DFT results

crystal	space group	system	functional	remark	result	experiment
rhombohedral ordered Sn₀.₂₅Si₀.₂₅Ge₀.₅	R3m, no. 160	+1% (0001) biaxial strain	DFT (LDA)	-	calculated E_gap 0.0 eV	-
tetragonal magnesium lanthanum germanide MgLa₂Ge₂	P4/mbm, no. 127	ε = -3% along [110], all other strain components zero	DFT (LDA)	-	electronic density of states near the Fermi level (within about 0.2 eV) 0.403 states/eV per atom	-
cubic titanium orthosilicate (TiSiO₄)	F4̄3m, no. 216	-	DFT-r2SCAN	-	calculated minimum direct band gap 4.699 eV	-
lonsdaleite (carbon)	-	-	DFT-PBEsol	-	a-axis lattice constant 2.501 Å; c 4.164 Å; mass per unit volume 3.537 g/cm³; mean nearest-neighbour distance 1.536 Å; shortest C–neighbor distance in the first coordination shell 1.536 Å; maximum distance from C to its first-shell neighbors 1.559 Å	a = 2.518, c = 4.183 Å (polycrystal, XRD Rietveld refinement); C (graphite, P63/mmc): density = 2.2 g/cm³ (293 K, average)
cubic platinum monogermanide (PtGe)	P2₁3, no. 198	-	DFT-PBEsol	-	volume 16 Å³ per atom	PtGe (Pnma): volume = 16.08 Å³/atom (diffraction)
SmLaSb2Te2	P4mm	-	PET-OMat-S (machine-learned potential)	without LO-TO splitting	top zone-centre optical mode 133 1/cm	-
orthorhombic Eu-La-Pd-Zn compound Eu₂LaPd₄Zn₄	Immm, no. 71	-	PBE+U	-	magnetic moment per atom 1.3 μB per atom	-
monoclinic indium gallium aluminum phosphide InGaAl₂P₄	Pm, no. 6	-	GFN1-xTB (tight binding)	-	volume 23 Å³ per atom	-